GaSb (gallium antimonide), (110) face, d_slab = 17.1 Å by GLLB-SC → theoretical Eg 0.82 eV; vs measured: bulk GaSb (zincblende, F-43m): band gap = 0.81 eV (4 K)
rhombohedral CdCl2 (cadmium chloride) (No. 166), two-dimensional structure, N = 3 layers by r2SCAN+D3(BJ) → theoretical Eg 4.28 eV; vs measured: bulk CdCl2 (R-3m): band gap = 6.4 eV (single crystal, near-normal-incidence reflectance)
tetragonal Sr2TiSnO6 (strontium titanium tin oxide) (No. 123) by GGA-PBE → theoretical Eg 2.62 eV
CuZr2 (I4/mmm), (001) surface, 22.1 Å film by r²SCAN → theoretical Eg 0.00 eV; vs measured: bulk CuZr2 (I4/mmm): band gap = 0 eV (a metal, no gap)
(010)-oriented monoclinic ordered Mg0.75Zn0.25O surface (No. 12), d_slab = 4.5 Å by GGA-PBEsol → theoretical Eg 0.66 eV
tetragonal Mo-Co-Ni compound Mo2Co2Ni (No. 139) by GGA-PBEsol → theoretical Eg 0.00 eV
(010)-oriented monoclinic ordered Ga0.5Al0.5N surface (No. 8), d_slab = 7.9 Å by HSE06@PBE → theoretical Eg 3.51 eV
monoclinic Sn2GeS2Se4 (No. 8) by r2SCAN+D3(BJ) → theoretical Eg 0.47 eV
AgAl (R-3m), (11-20) surface, 10.2 Å film by PBE+D3(BJ) → theoretical Eg 0.00 eV
Zn3Al2O6 (Cm) by DFT-LDA → theoretical Eg 1.72 eV
2H-GeC by GGA-PBE → theoretical Eg 2.35 eV
orthorhombic ScVAlAs (scandium vanadium aluminum arsenide) (No. 31), (100) face, d_slab = 7.5 Å by GGA-PBEsol → theoretical Eg 0.00 eV
hexagonal BaSi2 (barium silicide) (No. 191), (11-20) face, d_slab = 6.2 Å by PW91 → theoretical Eg 0.00 eV; vs measured: bulk BaSi2 (orthorhombic): band gap = 1.3 eV (polycrystal, resistivity vs temperature)
FePt (R-3m) by WC → theoretical Eg 0.00 eV; vs measured: FePt (P4/mmm): band gap = 0 eV (metallic, no gap)
diamond-cubic Ge (Fd-3m) by r2SCAN+rVV10 → theoretical Eg 0.43 eV
(11-20)-oriented rhombohedral ordered Si0.5Ge0.5 surface (No. 166), 7.9 Å thick hydrogen-passivated film by GGA-PBE → theoretical Eg 1.28 eV; vs measured: Si0.5Ge0.5 (alloy, amorphous): optical gap = 1.43 eV (film, hydrogenated a-Si,Ge:H, about 50 at.% Ge, magnetron sputtered, Tauc plot)
orthorhombic ScCoSi (scandium cobalt silicide) (No. 62), (010) face, d_slab = 4.0 Å by r²SCAN → theoretical Eg 0.00 eV
orthorhombic ordered W0.5Mo0.5O3 (No. 26) by HSE06@PBE → theoretical Eg 2.95 eV
orthorhombic TiWSi4 (titanium tungsten silicide) (No. 38) by GGA-PBEsol → theoretical Eg 0.00 eV
CrCS (Pmn21) by WC (remark: doubtful: the cell's symmetry or starting geometry may have kept it from a lower structure) → theoretical Eg 0.00 eV
monoclinic ordered Sn0.5Ge0.5Bi2Te4 (No. 12) by PBE0@PBE → theoretical Eg 1.20 eV
Ga-Al compound GaAl2, (001) thin film, thickness ≈ 9 Å, indexed as {111} in the underlying cubic cell by DFT-LDA → theoretical Eg 0.00 eV
(11-20)-oriented trigonal ordered Hg0.5Zn0.5S surface (No. 156), d_slab = 7.9 Å by HSEsol → theoretical Eg 2.48 eV
alpha-quartz GeO2 (No. 152) by PBE0@PBE → theoretical Eg 6.07 eV; vs measured: band gap = 6.6 eV (hexagonal, quartz type)
KNaMn2Fe2As4 (Cmm2) by r²SCAN → theoretical Eg 0.00 eV
hexagonal Li-Hg compound LiHg3 (No. 194) by vdW-DF-cx → theoretical Eg 0.00 eV; vs measured: band gap = 0 eV (DO_19, a metal, no gap)
(010)-oriented monoclinic ordered TaMoAs0.5P1.5 surface (No. 8), d_slab = 8.3 Å by GGA-PBEsol → theoretical Eg 0.00 eV
GaAl2N3, (010) film, about 14 Å thick ({110} on the underlying cubic axes), with In for the outermost Al by GGA-PBE → theoretical Eg 0.33 eV
SnGeSi14 (Cm) by HSE06@PBE → theoretical Eg 0.84 eV
orthorhombic Al3PN2 (No. 36) by HSE06@PBE → theoretical Eg 3.48 eV
alpha-ZnCl2 by HSE06@PBE → theoretical Eg 5.64 eV
orthorhombic ordered Zr0.5Ti0.5PCl (No. 25), two-dimensional structure, N = 2 layers by r²SCAN → theoretical Eg 0.00 eV